When NbAg3 in P4/nmm (-1% uniaxial strain along [001]) is calculated with DFT (r2SCAN), the unit-cell edge length a is 2.838 angstrom, the unit-cell edge length c is 17.23 angstrom, the ρ is 9.967 g/cm3, the mean NN distance is 2.838 angstrom, the shortest bond length from Nb to its first coordination sphere is 2.838 angstrom and the longest Nb bond length in the first coordination shell is 3.022 angstrom. When lithium actinium antimonide (Li$_{3}$AcSb$_{2}$) in P$\bar{3}$m1, no. 164 is calculated with DFT-PBEsol, the unit-cell edge length a is 4.655 angstrom, the unit-cell edge length c is 7.575 angstrom, the ρ is 5.739 g/cm3 and the mean NN distance is 2.895 angstrom. Experimentally, CaC2 (C2/m) has a = 7.226, b = 3.853, c = 7.376 Å (X-ray powder diffraction refinement, on the paper's own axes) and a density of 2.17 g/cm³ (III, X-ray density). We ran hybrid DFT (HSE06) on CaC$_{2}$-III in C2/m, no. 12 and found that its unit-cell edge length a is 7.215 angstrom, its cell parameter along the b axis is 3.838 angstrom, its unit-cell edge length c is 7.383 angstrom, its ρ is 2.178 g/cm3, its mean NN distance is 1.686 angstrom and its conventional-cell β is 107.1 degrees. When Cd5Hg3Se6Te2 in R3m (+0.75% uniaxial strain along [1-100]) is calculated with DFT (r2SCAN), the unit-cell edge length a is 4.449 angstrom, the unit-cell edge length c is 86.45 angstrom, the ρ is 6.402 g/cm3, the mean NN distance is 2.690 angstrom, the longest Te bond length in the first coordination shell is 2.839 angstrom and the average strain perpendicular to the loading direction is -0.278 %. When Ca$_{4}$GeTeSe$_{4}$ in I4/m, no. 87 is calculated with DFT (r2SCAN), the unit-cell edge length a is 9.487 angstrom, the unit-cell edge length c is 5.946 angstrom, the ρ is 4.198 g/cm3 and the mean NN distance is 2.921 angstrom. When Ti$_{3}$SnC$_{2}$Se$_{2}$ in P3m1, no. 156 (under an applied pressure of 6 GPa) is calculated with DFT (r2SCAN), the unit-cell edge length a is 3.269 angstrom, the unit-cell edge length c is 12.69 angstrom, the ρ is 6.281 g/cm3, the mean NN distance is 2.295 angstrom, the shortest bond length from Sn to its first coordination sphere is 2.444 angstrom and the longest Sn bond length in the first coordination shell is 2.444 angstrom. We ran DFT (r2SCAN) on Sc2AgZn in Cmcm and found that its unit-cell edge length a is 6.743 angstrom, its cell parameter along the b axis is 9.593 angstrom, its unit-cell edge length c is 4.777 angstrom, its ρ is 5.657 g/cm3 and its mean NN distance is 2.884 angstrom. We ran r²SCAN+D3(BJ) on CH3N3O2Se in P-1 (at 4 GPa) and found that its unit-cell edge length a is 5.458 angstrom, its cell parameter along the b axis is 5.750 angstrom, its unit-cell edge length c is 7.152 angstrom, its ρ is 2.798 g/cm3, its mean NN distance is 1.264 angstrom and its shortest bond length from N to its first coordination sphere is 1.126 angstrom. When SnHf$_{2}$S$_{4}$Se$_{2}$ in P3m1, no. 156 is calculated with r²SCAN+D3(BJ), the unit-cell edge length a is 3.680 angstrom, the unit-cell edge length c is 18.03 angstrom, the ρ is 5.984 g/cm3, the mean NN distance is 2.578 angstrom, the shortest bond length from Se to its first coordination sphere is 2.662 angstrom and the longest Se bond length in the first coordination shell is 2.668 angstrom. We ran DFT (r2SCAN) on palladium germanide (PdGe$_{2}$) in Cmce, no. 64 (ε_[001] = +3%, uniaxial) and found that its unit-cell edge length a is 11.51 angstrom, its cell parameter along the b axis is 5.945 angstrom, its unit-cell edge length c is 6.161 angstrom, its ρ is 7.934 g/cm3, its mean NN distance is 2.591 angstrom and its shortest bond length from Ge to its first coordination sphere is 2.568 angstrom. In the lab, Ge2Bi2Te5 (trigonal, P-3m1) shows a density of 7.28 g/cm³ (87 K, from X-ray cell). We ran hybrid DFT (HSE06) on Ge$_{2}$Bi$_{2}$Te$_{5}$ in Cm, no. 8 and found that its unit-cell edge length a is 13.72 angstrom, its cell parameter along the b axis is 6.133 angstrom, its unit-cell edge length c is 9.693 angstrom, its ρ is 6.718 g/cm3, its mean NN distance is 2.839 angstrom and its conventional-cell β is 133.3 degrees. In experiments on unstrained MgMoN2 (P63/mmc), a = 2.911, c = 10.55 Å (298 K, diffraction). We ran hybrid DFT (HSE06) on magnesium molybdenum nitride (MgMoN$_{2}$) in P6$_{3}$/mmc, no. 194 (ε_[11$\bar{2}$0] = +0.5%, uniaxial) and found that its unit-cell edge length a is 2.893 angstrom, its unit-cell edge length c is 10.49 angstrom, its ρ is 6.455 g/cm3, its mean NN distance is 2.111 angstrom, its shortest bond length from Mg to its first coordination sphere is 2.144 angstrom and its longest Mg bond length in the first coordination shell is 2.149 angstrom. When cobalt tungsten arsenide (CoWAs$_{2}$) in P6$_{3}$/mmc, no. 194 is calculated with DFT (r2SCAN), the unit-cell edge length a is 3.437 angstrom, the unit-cell edge length c is 11.60 angstrom, the ρ is 10.99 g/cm3 and the mean NN distance is 2.409 angstrom. We ran DFT (r2SCAN) on MgPd$_{4}$Zn$_{2}$Ga intermetallic in Cmmm, no. 65 (under an applied pressure of 4 GPa) and found that its unit-cell edge length a is 5.750 angstrom, its cell parameter along the b axis is 17.32 angstrom, its unit-cell edge length c is 6.789 angstrom, its ρ is 9.587 g/cm3, its mean NN distance is 2.629 angstrom and its shortest bond length from Zn to its first coordination sphere is 2.633 angstrom. When Ge$_{4}$S$_{2}$SeTe in R3m, no. 160 (R3m ordered phase, 20% dissimilar pairs) is calculated with DFT (r2SCAN), the unit-cell edge length a is 3.912 angstrom, the unit-cell edge length c is 42.32 angstrom, the ρ is 4.985 g/cm3 and the mean NN distance is 2.618 angstrom. We ran DFT (r2SCAN) on HfMn$_{3}$Ga$_{8}$ intermetallic in P3m1, no. 156 (under an applied pressure of 1.5 GPa) and found that its unit-cell edge length a is 5.186 angstrom, its unit-cell edge length c is 8.203 angstrom, its ρ is 7.831 g/cm3, its mean NN distance is 2.647 angstrom, its shortest bond length from Mn to its first coordination sphere is 2.918 angstrom and its longest Mn bond length in the first coordination shell is 3.209 angstrom. We ran DFT (r2SCAN) on lanthanum iron silicide (LaFe$_{2}$Si) in P6$_{3}$/mmc, no. 194 and found that its unit-cell edge length a is 4.098 angstrom, its unit-cell edge length c is 10.35 angstrom, its ρ is 6.151 g/cm3 and its mean NN distance is 2.498 angstrom. We ran DFT-PBEsol on MnNi$_{7}$ intermetallic in Fm$\bar{3}$m, no. 225 (under an applied pressure of 16 GPa) and found that its unit-cell edge length a is 6.832 angstrom, its ρ is 9.701 g/cm3, its mean NN distance is 2.416 angstrom, its shortest bond length from Mn to its first coordination sphere is 2.416 angstrom, its longest Mn bond length in the first coordination shell is 2.416 angstrom and its ΔV/V$_{0}$ is -6.143 %. When HfIn$_{2}$Br$_{2}$I$_{4}$ in C2/m, no. 12 (biaxial ε$_{∥}$ = +1.5%, (100) plane) is calculated with hybrid DFT (HSE06), the unit-cell edge length a is 13.54 angstrom, the cell parameter along the b axis is 8.274 angstrom, the unit-cell edge length c is 8.277 angstrom, the ρ is 4.852 g/cm3, the mean NN distance is 2.893 angstrom and the shortest bond length from Hf to its first coordination sphere is 2.558 angstrom. Experiment gives ULi6O6 (R-3) a = 8.381, c = 7.383 Å (single crystal, X-ray diffraction). We ran DFT-PBEsol on alpha-ULi$_{6}$O$_{6}$ and found that its unit-cell edge length a is 8.351 angstrom, its unit-cell edge length c is 7.359 angstrom, its ρ is 4.210 g/cm3 and its mean NN distance is 1.952 angstrom. In the lab, unstrained UCo3 (PuNi3 type, R-3m) shows a = 4.849, c = 24.317 Å (X-ray diffraction). When UCo$_{3}$ intermetallic in R$\bar{3}$m, no. 166 (biaxial ε$_{∥}$ = +3%, (0001) plane) is calculated with DFT-PBEsol, the unit-cell edge length a is 4.853 angstrom, the unit-cell edge length c is 23.19 angstrom, the ρ is 13.11 g/cm3, the mean NN distance is 2.474 angstrom, the shortest bond length from U to its first coordination sphere is 2.766 angstrom and the longest U bond length in the first coordination shell is 3.242 angstrom. We ran DFT (r2SCAN) on Nb8Mo6FeNi in Fmmm (at 12 GPa) and found that its unit-cell edge length a is 6.314 angstrom, its cell parameter along the b axis is 8.835 angstrom, its unit-cell edge length c is 17.61 angstrom, its ρ is 9.694 g/cm3, its mean NN distance is 2.667 angstrom and its shortest bond length from Ni to its first coordination sphere is 2.673 angstrom. We ran DFT (r2SCAN) on Zn$_{3}$Mg$_{3}$Se$_{5}$Te in P3m1, no. 156 and found that its unit-cell edge length a is 4.159 angstrom, its unit-cell edge length c is 20.42 angstrom, its ρ is 4.298 g/cm3 and its mean NN distance is 2.508 angstrom. We ran DFT (r2SCAN) on Ni$_{2}$Cu$_{7}$Sn$_{3}$ intermetallic in P3m1, no. 156 and found that its unit-cell edge length a is 4.251 angstrom, its unit-cell edge length c is 10.49 angstrom, its ρ is 9.295 g/cm3, its mean NN distance is 2.576 angstrom, its shortest bond length from Sn to its first coordination sphere is 2.556 angstrom and its longest Sn bond length in the first coordination shell is 3.092 angstrom.